Computed values

compound	space group	case	theory	remark	theoretical band gap [eV]	measured
HgZn₄S₂Te₃	Cm	(010) surface plane, 4.1 Å slab	DFT (r2SCAN)	-	2.6	-
YbPtSb	F4̄3m	-	hybrid DFT (HSE06)	-	0.0	-
Mg₂CdHg₂Te₅	C222	-	hybrid DFT (HSE06)	-	1.4	-
Ca₂SnO₄	Pbam	-	HSE12s	-	4.8	band gap = 5.05 eV
As₂O₃	C2	-	HSE06+D3	-	4.7	As2O3 (phase not stated): band gap = 4.0 eV
CdHfF₆	Fm3̄m	(001) surface plane, 4.2 Å slab	rev-vdW-DF2	-	4.1	-
Rh₂Ir₃Pt₃	C222	-	DFT (PBEsol)	-	0.0	-
SrAg2S2	P-3m1	(0001) surface, 13.8 Å film	LAK	-	1.5	-
Sr₂CuO₂Br	R3̄m	(112̄0) surface plane, 4.0 Å slab	hybrid DFT (HSE06)	-	2.9	-
ordered Hf₀.₇₅Zr₀.₂₅N	C2/c	-	DFT (r2SCAN)	-	0.0	-
Ag₄Cd₂Ge₂SeSTe₆	Pm	-	MS1	-	0.0	-
VNi₃	-	(101̄0) surface slab, thickness ≈ 8 Å, Pd substituted for the outermost Ni	HSEsol	-	0.0	-
CaHgSn	P63mc	(10-10) surface, 4.2 Å film	DFT (LDA)	-	0.0	-
Hg₂ZnTe₃	Cc	(010) surface plane, 6.8 Å slab	N12	-	1.0	-
Pt₃Sn₄	C2/m	(001) surface plane, 10.8 Å slab	r²SCAN+SOC	-	0.0	-
HgSnBi₂	R3̄m	(112̄0) surface plane, 4.4 Å slab	r²SCAN+rVV10	-	0.0	-
Nb₂WMo₆	C2/m	-	HSEsol	-	0.0	-
InGa₃As₂Sb₂	P4̄m2	-	LAK	-	0.4	-
La2Sc4Ge3O2	I4/mmm	-	DFT (r2SCAN)	-	0.0	-
FrNaLiP	Pmn2₁	-	LDA (VWN)	-	0.3	-
Hf₄TiSSe₉	Cm	isolated sheet, thickness 1 layer	r²SCAN+D3(BJ)	-	0.5	-
MoO₂	Fm3̄m	-	r²SCAN+SOC	-	1.3	-
InB₂NSb₂	Cm	-	HISS	-	0.0	-
Ni3Fe	P4/mmm	(110) surface, 5.2 Å film	hybrid DFT (HSE06)	-	0.0	-
Ba₂YO₃F	P4/nmm	(100) surface plane, 8.7 Å slab	BLYP	doubtful	3.2	-
lacunar spinel V₄GaSe₈	F4̄3m	(001) surface plane, 10.0 Å slab	hybrid DFT (HSE06)	doubtful: the cells may differ in a second way, such as a distortion that only some of them made, so their differences needn't come from the stated change	1.4	bulk V4GaSe8 (cubic lacunar spinel, F-43m): band gap = 0.17 eV (single crystal, 300 K, infrared reflectivity)
Pd₂S₃	Pmmn	isolated sheet, thickness 1 layer	vdW-DF-cx	-	0.2	-
NiCu₆	C2/m	(001) surface plane, 15.0 Å slab	DFT (PBEsol)	-	0.0	-
PbSe	P6₃/mmc	-	hybrid DFT (HSE06)	-	0.2	PbSe (Fm-3m): band gap = 0.27 eV (approximate)
BaAs₃	P2₁/c	-	HSEsol	-	1.5	-
V₃WAl₂C₂	P3m1	-	hybrid DFT (HSE06)	-	0.0	-
ScAlO₃ perovskite	Pnma	-	hybrid DFT (HSE06)	-	6.6	-